Simulation summary

1. GdYI6 (R-3): r²SCAN+rVV10 volume 41.1 Å³/atom
2. SrNiSi (No. 198): DFT (r2SCAN) volume 20.7 Å³/atom
3. BaB2S4 (No. 9): DFT (r2SCAN) volume 23.2 Å³/atom; vs expt.: volume 20.99 Å³/atom (diffraction)
4. Sr2LaN2 (No. 194): r²SCAN+rVV10 volume 24.9 Å³/atom
5. BiIrSe (No. 198): DFT-PBE volume 21.7 Å³/atom
6. Ba3Ge2O4Te3 (No. 160): HSEsol volume 25.5 Å³/atom
7. Ti3Fe2RuGe3 (No. 38): DFT (r2SCAN) volume 14.3 Å³/atom
8. Mn(HPO3)(HPO4) (No. 1): r²SCAN+U volume 10.9 Å³/atom
9. Ta3W2Ge3C (No. 193): DFT (r2SCAN) volume 14.6 Å³/atom
10. InF (No. 129): r²SCAN+U volume 19.9 Å³/atom
11. LuPb3 (No. 221): DFT (r2SCAN) volume 28.2 Å³/atom
12. Li2CuAuTe2 (P-4m2): DFT (r2SCAN) volume 22.0 Å³/atom
13. CdPd2F6 (P21212): DFT (r2SCAN) volume 14.0 Å³/atom
14. BaSr2As2 (No. 62): DFT (r2SCAN) volume 34.3 Å³/atom
15. LiMnO2 (No. 8): r²SCAN+U+rVV10 volume 9.3 Å³/atom; vs expt.: LiMnO2 (Pmmn): volume 9.24 Å³/atom (diffraction)
16. VMnOsGe (No. 216): DFT (r2SCAN) volume 12.7 Å³/atom
17. Pr3O3I2Cl (No. 12): DFT-PBE volume 28.8 Å³/atom
18. As2S3 (No. 161): r²SCAN+rVV10 volume 25.8 Å³/atom; vs expt.: As2S3 (P21/c): volume 23.38 Å³/atom (diffraction)
19. Mn6RuOs (No. 166): DFT (r2SCAN) volume 14.0 Å³/atom
20. CrHSeS (No. 109): DFT-PBE volume 17.8 Å³/atom
21. PrIrSi (P213): DFT-PBE volume 21.7 Å³/atom
22. Cs4SbBr (No. 123): r²SCAN+rVV10 volume 55.8 Å³/atom
23. Ag2SnTe3 (No. 9): hybrid DFT (HSE06) volume 33.9 Å³/atom
24. Sr2FeMoO6 (No. 225): DFT-PBE volume 12.6 Å³/atom; vs expt.: Sr2FeMoO6 (I4/mmm): volume 12.28 Å³/atom (diffraction)
25. CaMgSn (No. 216): DFT (r2SCAN) volume 28.4 Å³/atom; vs expt.: CaMgSn (Pnma): volume 26.68 Å³/atom (diffraction)
26. CsBrCl2 (No. 62): r²SCAN+rVV10 volume 33.8 Å³/atom
27. Li2MgI4 (Fd-3m): DFT-PBE volume 33.3 Å³/atom
28. Cs2KIrO6 (No. 225): DFT (r2SCAN) volume 18.1 Å³/atom
29. CeYb4O5 (R-3m): r²SCAN+U volume 14.1 Å³/atom
30. Sr3CaO4 (R-3m): r²SCAN+rVV10 volume 16.1 Å³/atom
31. Na3Cu2OsO6 (No. 12): DFT (r2SCAN) volume 10.8 Å³/atom
32. NaSrSb (No. 189): DFT (r2SCAN) volume 31.9 Å³/atom